Simulation summary

According to DFT-r2SCAN, Ag₃Au₄Sn₂ in P1̄ has a volume per atom of 18.8 Å³/atom.

At the r2SCAN+rVV10 level, CaIn2SnCl6 in R3 shows a volume per atom of 29.4 Å³/atom.

When FeAsO4 (P21/c) is measured, the volume is 12.36 Å³/atom (diffraction). According to r2SCAN+U, FeAsO₄ in P3₁21 has a volume per atom of 14.7 Å³/atom.

At the DFT-r2SCAN level, La₅CoSn₂ in Pbam shows a volume per atom of 31.8 Å³/atom.

At the DFT-r2SCAN level, MnPd₈Te₂ in C2/m shows a volume per atom of 16.8 Å³/atom.

In the lab, C6H4B2O4 (Pbca) shows a volume of 10.49 Å³/atom (150 K, diffraction). At the r2SCAN+rVV10 level, C₆H₄B₂O₄ in Pbca shows a volume per atom of 9.9 Å³/atom.

At the DFT-r2SCAN level, Hg₃SnH₄ in P1̄ shows a volume per atom of 19.2 Å³/atom.

According to r2SCAN+rVV10, LiSrPuSe₃ in P2₁/m has a volume per atom of 26.7 Å³/atom.

At the r2SCAN+rVV10 level, C₁₄H₁₄INO in P2₁ shows a volume per atom of 10.0 Å³/atom.

According to DFT-r2SCAN, NdDy₃S₆ in P2₁/m has a volume per atom of 23.7 Å³/atom.

At the DFT-r2SCAN level, TaW₃Mo₈ in Cmmm shows a volume per atom of 15.9 Å³/atom.

According to r2SCAN+rVV10, LiPb₂GaBr₆ in R3 has a volume per atom of 32.0 Å³/atom.

According to DFT-r2SCAN, Y₅ZrAs₆ in C2/m has a volume per atom of 23.8 Å³/atom.

At the DFT-r2SCAN level, Y₄AuTe in Pnma shows a volume per atom of 27.5 Å³/atom.

According to DFT-r2SCAN, ScZrAuIn in P4mm has a volume per atom of 20.8 Å³/atom.

At the DFT-r2SCAN level, Li₃HoSb₂ in P3̄m1 shows a volume per atom of 21.1 Å³/atom.